DFT results

Crystal	Symmetry	System	Functional	Result	lab value
In6P3As2Sb	No. 156	sulfur substitutional on arsenic (site 2 of 2), 1 out of 6	DFT-PBEsol	a 4.292 Å; c 20.82 Å; average distance from the dopant site to its 4 nearest neighbors 2.650 Å; relative variation of the volume per atom 0.263 %	-
SbAs	R3m	-	DFT-PBEsol	a 4.057 Å; c 10.46 Å; ρ 6.573 g/cc; mean NN distance 2.736 Å; mean nearest-neighbour (NN) distance of antimony for a coordination number of 3 2.736 Å	a = 4.066, c = 10.889 Å (single crystal, 295 K, single-crystal X-ray diffraction); SbAs (hexagonal, R-3m): density = 6 g/cm³ (298 K)
ordered W0.5Mo0.5SeTe	No. 187	sulfur substitutional on selenium, 1 out of 8	rev-vdW-DF2	a 3.409 Å; c 13.52 Å; average distance from the dopant site to its 3 nearest neighbors 2.442 Å; relative variation of the volume per atom -0.776 %	-
TiSn2S3Se3	P3m1	Ga substituting for Sn (site 2 of 2), 1 in 8	PBE+D3(BJ)	a 3.628 Å; c 17.71 Å; average distance from the dopant site to its 6 nearest neighbors 2.555 Å; relative variation of the volume per atom -1.379 %	-
sodium germanate	No. 8	-	DFT-PBEsol	a 6.254 Å; unit-cell edge length b 10.87 Å; c 4.909 Å	-
In2AlAsSb2	Imm2	Se substituting for Sb (next to 4 In), under -4.5% of biaxial strain in the (001) plane ({001} on the underlying tetragonal axes), 10% Se	DFT-PBE	a 4.270 Å; unit-cell edge length b 4.308 Å; c 19.93 Å; average distance from the dopant site to its 4 nearest neighbors 2.762 Å; relative variation of the volume per atom 0.529 %	-
MgCd5Se5Te	No. 8	antimony substitutional on cadmium (site 2 of 5), 1 out of 15	DFT-PBEsol	a 14.47 Å; unit-cell edge length b 4.378 Å; c 12.26 Å; average distance from the dopant site to its 4 nearest neighbors 2.853 Å; relative variation of the volume per atom 1.699 %	-
RuAg	No. 166	-	DFT-PBEsol	a 2.711 Å; c 13.97 Å; ρ 11.70 g/cc; mean NN distance 2.711 Å; mean nearest-neighbour (NN) distance of silver for a coordination number of 12 2.758 Å	-
ordered W0.5Mo0.5Se2	No. 187	-	r2SCAN+D3(BJ)	a 3.301 Å; c 13.04 Å	-
ordered Ga0.6Al0.4Sb	No. 8	-	DFT-PBE	a 14.59 Å; unit-cell edge length b 4.406 Å; c 10.77 Å	-
ordered Cd0.5Zn0.5S0.75Te0.25	No. 156	indium substitutional on zinc (next to 4 S), In doping level: 12.5%	DFT-r2SCAN	a 4.136 Å; c 13.62 Å; average distance from the dopant site to its 4 nearest neighbors 2.629 Å; relative variation of the volume per atom 2.613 %	-
cubic gallium antimonide	-	-	DFT-PBEsol	a 6.115 Å; ρ 5.563 g/cc; mean NN distance 2.648 Å; mean nearest-neighbour (NN) distance of gallium for a coordination number of 4 2.648 Å	a = 6.096 Å (zincblende, 298 K), density = 5.619 g/cm³ (sphalerite)
γ-indium monoselenide	-	(0001) biaxial strain, ε∥ = -0.5%	PBE+D3(BJ)	a 4.018 Å; c 25.00 Å	unstrained InSe (γ-3R, R3m): a = 4, c = 24.946 Å (single crystal)
Si2CGe	P3m1	S substituting for C, 1 in 9	DFT-PBE	a 3.617 Å; c 5.946 Å; average distance from the dopant site to its 4 nearest neighbors 2.500 Å; relative variation of the volume per atom 4.255 %	-
HfNbCN	No. 160	chlorine substitutional on carbon, 1 out of 7	DFT-r2SCAN	a 3.231 Å; c 15.84 Å; average distance from the dopant site to its 6 nearest neighbors 2.550 Å; relative variation of the volume per atom 3.598 %	-
chromium gallium carbide MAX phase	-	nitrogen substitutional on carbon, N doping level: 25%	DFT-r2SCAN	a 2.859 Å; c 12.38 Å; average distance from the dopant site to its 6 nearest neighbors 1.941 Å; relative variation of the volume per atom 0.155 %	-
ordered Si0.75Ge2.25N4	No. 1	tin substitutional on germanium (site 2 of 9), 1 out of 9	DFT-PBE	a 5.969 Å; unit-cell edge length b 8.227 Å; c 8.227 Å; average distance from the dopant site to its 4 nearest neighbors 2.016 Å; relative variation of the volume per atom 2.535 %	-
Ga4AlSb5	Imm2	-	DFT-r2SCAN	a 4.350 Å; unit-cell edge length b 21.73 Å; c 6.136 Å; ρ 5.238 g/cc; mean NN distance 2.658 Å; closest atom–atom distance 2.656 Å	-
ordered HgS0.2Se0.4Te0.4	No. 160	-	DFT-PBE	a 4.507 Å; c 55.31 Å; ρ 7.414 g/cc; mean NN distance 2.710 Å; closest atom–atom distance 2.577 Å	-
WGeSi	I4mm	Ga substituting for Si, 1 in 9	DFT-PBE	a 3.291 Å; c 8.116 Å; average distance from the dopant site to its 10 nearest neighbors 2.715 Å; relative variation of the volume per atom 0.630 %	-
Fe2CoNi	No. 123	gallium substitutional on cobalt, Ga doping level: 25%	DFT-PBEsol	a 3.515 Å; c 3.523 Å; average distance from the dopant site to its 12 nearest neighbors 2.512 Å; relative variation of the volume per atom 0.914 %	-
ordered Sn0.125Si0.875	No. 215	carbon substitutional on silicon (next to 3 Si and 1 Sn), 1 out of 28	DFT-PBE	a 5.541 Å; average distance from the dopant site to its 4 nearest neighbors 2.071 Å; relative variation of the volume per atom -3.707 %	-
CoAg	No. 187	-	DFT-PBE	a 2.714 Å; c 4.585 Å; ρ 9.468 g/cc; mean NN distance 2.714 Å; closest atom–atom distance 2.714 Å	-
TlBiSeTe	R3m	-	DFT-PBEsol	a 4.368 Å; c 22.68 Å	-
Hf2Ti3CN4	No. 166	zirconium substitutional on hafnium, Zr doping level: 16.7%	DFT-r2SCAN	a 3.114 Å; c 37.78 Å; average distance from the dopant site to its 6 nearest neighbors 2.271 Å; relative variation of the volume per atom 0.365 %	-
Fe7Co	No. 229	-	DFT (LDA)	a 5.513 Å	-
BeZnO2	No. 122	-	DFT-PBE	a 4.306 Å; c 8.028 Å; ρ 4.748 g/cc; mean NN distance 1.756 Å; closest atom–atom distance 1.675 Å	-
ordered Sc0.75In0.25N	No. 166	-	DFT-PBE	a 3.234 Å; c 31.39 Å; ρ 5.354 g/cc; mean NN distance 2.266 Å; closest atom–atom distance 2.246 Å	-
ordered Ba0.75Sr0.25Si2	No. 155	zinc substitutional on silicon (site 2 of 2), 1 out of 16	DFT-PBEsol	a 9.402 Å; c 11.51 Å; average distance from the dopant site to its 3 nearest neighbors 2.447 Å; relative variation of the volume per atom 0.329 %	-
Cu3Sn	-	(0001) film, about 8 Å thick	DFT-PBEsol	a 5.493 Å; mean NN distance 2.607 Å; z_max − z_min of the atomic positions 6.736 Å	-
Pt2Si	I4/mmm	Ga substituting for Si, 1 in 8	DFT-PBEsol	a 4.042 Å; c 5.636 Å; average distance from the dopant site to its 8 nearest neighbors 2.511 Å; relative variation of the volume per atom 0.348 %	-
InGa4P2As3	R3m	-	DFT-PBE	a 4.056 Å; c 49.87 Å	-